We ran vdW-DF3-opt2 on cubic TiNiSb (F-43m) and found that its net moment is 0.00 μB/atom.

We ran revPBE on monoclinic ZnWO4 and found that its electronic permittivity is 5.07.

We ran MS2 on Ag2MoO4 (Fd-3m) and found that its volume is 14.3 Å³/atom. When it is measured, the volume is 14.45 Å³/atom (298 K, diffraction).

When alpha-Mg3Bi2 is calculated with r2SCAN+D3, the elastic constant C33 is 81.9 GPa, the elastic constant C44 is 17.0 GPa and the elastic constant C66 is 18.5 GPa.

We ran RPBE on filled skutterudite LaRu4P12 and found that its bulk modulus is 155 GPa. As measured, LaRu4P12 (Im-3) has a bulk modulus of 172 GPa (filled skutterudite).

We ran DFT (PBEsol) on columbite NiNb2O6 and found that its lattice constant a is 13.927 Å, its lattice constant b is 5.644 Å and its lattice constant c is 4.993 Å. When NiNb2O6 (Pbcn) is measured, a = 14.023, b = 5.677, c = 5.018 Å (columbite, orthorhombic, 300 K, Pbcn setting, powder XRD, on the paper's own axes).

We ran SCAN on cubic CeOs4P12 (Im-3) and found that its calculated least direct gap is 0.38 eV. Experiment gives CeOs4P12 (Im-3) an optical gap of 0.3 eV (filled skutterudite, optical).

We ran BEEF-vdW on alpha-NiS and found that its lattice constant a is 3.487 Å and its lattice constant c is 5.329 Å. As measured, it has a = 9.62 Å (β, hexagonal).

When cubic Be2C (Fm-3m) is calculated with PBE+D3, the elastic constant C33 is 603 GPa, the elastic constant C44 is 228 GPa and the elastic constant C66 is 228 GPa.

When trigonal Pb5Ge3O11 (P3) is calculated with vdW-DF2, the volume is 18.9 Å³/atom. In the lab, it shows a volume of 16.76 Å³/atom (diffraction).

We ran RPBE on calcite-type GaBO3 (R-3c) and found that its volume is 9.2 Å³/atom. In experiments on GaBO3 (R-3c), the volume is 8.53 Å³/atom (100 K, diffraction).

When monoclinic CoPS3 (C2/m) is calculated with r2SCANh, the lattice constant a is 5.920 Å, the lattice constant b is 10.270 Å, the lattice constant c is 6.916 Å and the cell angle β is 106.78 degrees. In experiments on it, a = 5.844, b = 10.127, c = 6.562 Å (monoclinic C2/m, diffraction, on the paper's own axes).

We ran vdW-DF2 on Heusler Co2MnSi and found that its volume is 11.8 Å³/atom. As measured, Co2MnSi (Fm-3m) has a volume of 11.09 Å³/atom (diffraction).

When jeppeite (K2Ti6O13) is calculated with optB88-vdW, the lattice constant a is 15.632 Å, the lattice constant b is 3.800 Å, the lattice constant c is 9.184 Å and the cell angle β is 99.74 degrees.

We ran LC-ωPBE on 2-MnP4 (r2SCAN-optimized structure) and found that its calculated band gap is 6.18 eV. Experimentally, MnP4 (monoclinic 8-layer (8L), C2/c) has a band gap of 0.28 eV (single crystal, thermal gap, twice the resistivity activation energy, resistivity vs temperature).

We ran DFT (PBE) on cubic MgCr2O4 (Fd-3m) and found that its lattice constant a is 8.387 Å. Measurements on it find a = 8.333 Å (picrochromite, spinel, 299 K, X-ray diffraction).

We ran BLYP on m-Li2ZrO3 and found that its lattice constant a is 5.637 Å, its lattice constant b is 9.081 Å, its lattice constant c is 5.593 Å and its cell angle β is 114.97 degrees. In the lab, it shows a = 5.422, b = 9.022, c = 5.419 Å (neutron powder diffraction, on the paper's own axes).

When RbAuCl4 (C2/c) (on the r2SCAN+rVV10 structure) is calculated with evGW0, the calculated band gap is 4.71 eV. In the lab, it shows an optical gap of 2.37 eV (layered ABX4 type, monoclinic, powder absorption spectroscopy).

When rhombohedral B6O (R-3m) is calculated with SCAN, the energy of formation is -0.76 eV/atom.

When cubic ZnTe (F-43m) is calculated with rev-vdW-DF2, the TO phonon at Γ is 173 cm⁻¹. In the lab, it shows a zone-centre TO phonon of 177 cm⁻¹ (300 K).

When berndtite (SnS2) (P-3m1) is calculated with DFT (PBEsol), the electronic permittivity is 7.45. Measurements on SnS2 (P-3m1) find an electronic permittivity of 5.7 (along c).

When monoclinic Ba6BiB3S12 (P21/c) (cell and ions relaxed in r2SCAN+rVV10) is calculated with PBE0, the calculated least direct gap is 4.17 eV.

We ran r2SCAN, Reuss's bound at 300 K on rhombohedral K2Mg(CO3)2 (R-3m) and found that its bulk modulus is 48 GPa. Experiment gives it a bulk modulus of 57 GPa (single crystal, synchrotron single-crystal XRD in a diamond-anvil cell).

We ran revPBE on rhombohedral Sn4As3 (R-3m) and found that its energy of formation is -0.03 eV/atom.

We ran hybrid DFT (HSE06) on CaC2-type GdC2 (remark: in its own antiferromagnetic order) and found that its net moment is 0.00 μB/atom.

When fluorite CaF2 is calculated with optB88-vdW, the volume is 13.5 Å³/atom. Experimentally, it has a volume of 13.50 Å³/atom (100 K, diffraction).

We ran r2SCAN+D4 on CeWO4Cl (Pc) and found that its volume is 15.7 Å³/atom. In the lab, it shows a volume of 15.78 Å³/atom (298 K, diffraction).

When orthorhombic Ga2Sn2S5 (Pna21) is calculated with PBE+D3, the volume is 23.0 Å³/atom. In the lab, it shows a volume of 23.33 Å³/atom (diffraction).

We ran PBE+U on spinel Na2WO4 and found that its volume is 14.1 Å³/atom. When it is measured, the volume is 13.59 Å³/atom (298 K, diffraction).

We ran DFT (PBEsol) on Tm2ZnS4 (Pnma) (remark: 4f levels left out) and found that its calculated least direct gap is 2.20 eV. Experiment gives Tm2ZnS4 (Pnma) a band gap of 3.6 eV (olivine type).

When natrotantite (Na2Ta4O11) is calculated with HSE06, corrected for spin-orbit coupling, the calculated band gap is 4.93 eV. Experiment gives it a band gap of 4.3 eV (powder).

When orthorhombic CoFe2O4 (Imma) is calculated with r2SCAN0, the net moment is 0.43 μB/atom. As measured, CoFe2O4 (inverse spinel, Fd-3m) has a saturation moment per atom of 0.529 μB (extrapolated to 0 K).